* monoclinic W2InCuO8 [C2/c]: SevenNet-0+D3(BJ) (machine-learned potential) atomic volume 11.9 Å³ per atom; vs measured: volume 11.68 Å³/atom (diffraction)